Computed values

Si incorporated on the P sublattice (next to 1 Al and 3 In) in rhombohedral ordered In0.25Al0.75P0.5As0.5 (#160) (1 in 8) was studied in HSE06 hybrid DFT, where its computed E_LUMO − E_HOMO equals 0.000 eV.
The (110) facet of tetragonal YbVO4 (#141) (9.9 Å film) was studied in DFT (PBEsol), where its density of states within about 0.2 eV of the Fermi energy equals 1.432 states/eV per atom, its spin polarization near the Fermi level equals -99.61 % and its highest spin moment of any atom equals 0.820 Bohr magnetons.
tetragonal AgCu2Al4 (#107) was studied in EAM (force field), where its average volume per atom equals 15.5 Å³ per atom.
Within HSE06 hybrid DFT, LaIrSbO (P4/nmm) is found to have a density of states within about 0.2 eV of the Fermi energy of 0.258 states/eV per atom.
Within DFT (PBEsol), cubic Fr2Se (#225) is found to have an elastic constant C44 of 4.28 GPa, a νH of 0.326, a longitudinal sound speed in the polycrystalline material of 1.892 km s⁻¹, a transverse sound velocity vt of the polycrystalline aggregate of 0.962 km s⁻¹ and a Debye temperature from elastic constants of 87.15 K.
The (010) facet of orthorhombic TiVO4 (#44) (3.8 Å film) was studied in HSEsol (remark: doubtful), where its highest spin moment of any atom equals 0.763 Bohr magnetons.
Within DFT (PBEsol), H incorporated on the N sublattice in hexagonal Co3N (#182) (1 in 6) is found to have a density of states within about 0.4 eV of the Fermi energy of 1.201 states/eV per atom, a spin polarization near the Fermi level of -47.64 %, a total spin magnetic moment of the cell of 17.81 Bohr magnetons and a highest spin moment of any atom of 1.341 Bohr magnetons.
Within r2SCAN meta-GGA, Sc4Ga2Ge3O15 (Cc) is found to have an enthalpy of formation of -2.72 eV/atom.
B incorporated on the Si sublattice in high-pressure clinoenstatite (MgSiO3) (1 in 8) was studied in HSE06 hybrid DFT, where its computed maximum gap around the Fermi energy equals 4.289 eV, its computed E_LUMO − E_HOMO equals 2.446 eV, its total spin magnetic moment of the cell equals 1 Bohr magnetons and its highest spin moment of any atom equals 0.678 Bohr magnetons. Experimentally, undoped MgSiO3 (enstatite, Pbca) has a band gap of 8.8 eV (300 K, normal-incidence specular reflectance).
Within PET-OMat-S (machine-learned potential), orthorhombic SrNi2ZnF8 (#65) is found to have a bulk modulus B0 of 85 GPa.
Within HSE06 hybrid DFT, the (110) facet of monoclinic Pb6S5Te (#10) (7.3 Å film) is found to have an ionization energy of 5.49 eV.
The (010) facet of monoclinic Sc3Hf2ZrN6 (#12) (4.8 Å film) was studied in PET-OMat-S (machine-learned potential), where its surface formation energy equals 2.92 J m⁻².
hexagonal Ni2Mo3O8 (#186) was studied in DFT (PBEsol), where its a-axis lattice constant equals 5.703 Å and its cell parameter along the c axis equals 9.805 Å. Measurements on it find a = 5.747, c = 9.863 Å (15 K, neutron powder diffraction).
Within DFT (PBEsol), Nb incorporated on the Mo sublattice (6-fold site) in hexagonal Mo3C2Si (#194) (1 in 24) is found to have a density of states within about 0.4 eV of the Fermi energy of 0.653 states/eV per atom.
monoclinic Fe7Ni3 (#12) was studied in DFT (PBEsol), where its a-axis lattice constant equals 12.78 Å, its b-axis length equals 3.454 Å, its cell parameter along the c axis equals 4.979 Å, its mass per unit volume equals 8.730 g/cm³, its mean nearest-neighbour distance equals 2.443 Å and its cell angle beta (conventional cell) equals 101.0 deg.
BaMgSi (Pnma) was studied in r2SCAN meta-GGA, where its a-axis lattice constant equals 8.223 Å, its b-axis length equals 4.791 Å, its mass per unit volume equals 3.781 g/cm³, its mean nearest-neighbour distance equals 3.015 Å and its average distance from Si to its 4 nearest neighbors equals 2.897 Å. Experimentally, BaMgSi (anti-PbFCl type, P4/nmm) has a density of 3.81 g/cm³ (directly measured density).
Within DFT (PBEsol), the (11-20) facet of rhombohedral CoOsF6 (#148) (10.4 Å film) is found to have an ionization energy of 6.69 eV.
Within PBEsol+SOC, the neutral Sb vacancy in t-Na3SbS4 (32-atom cell) is found to have a total spin magnetic moment of the cell of 2.998 Bohr magnetons, a highest spin moment of any atom of 0.379 Bohr magnetons and a maximum absolute local orbital moment of 0.002 Bohr magnetons.
orthorhombic Ag6ZnSn2 (#71) was studied in PET-OMat-S (machine-learned potential), where its enthalpy of formation equals 0.02 eV/atom.
Within PBE0@PBE, a neutral Te interstitial in TeSe5 (C2) (36-atom cell) (remark: doubtful) is found to have a computed maximum gap around the Fermi energy of 1.243 eV and a computed E_LUMO − E_HOMO of 1.243 eV.
Within HSE06 hybrid DFT, rhombohedral Ga2Al2N3P (#160) is found to have a density of states within about 0.2 eV of the Fermi energy of 0.064 states/eV per atom.
A neutral Mg antisite on the Rh site in orthorhombic Mg2RhIn3 (#51) (24-atom cell, from the pure elements) was studied in HSE06 hybrid DFT (remark: doubtful: it includes the strain energy of another functional's geometry), where its formation energy equals 2.58 eV.
Within DFT (PBEsol), Zr incorporated on the Sr sublattice (next to 10 Ag and 8 Zn) in orthorhombic Sr2Ag5Zn5 (#47) (1 in 4) is found to have a density of states within about 0.4 eV of the Fermi energy of 0.478 states/eV per atom.
Within PBEsol+D3(BJ), a 2D sheet of hexagonal BiSeBr (#186) (1 layer) (remark: doubtful) is found to have a conduction band minimum below the vacuum level of 4.76 eV.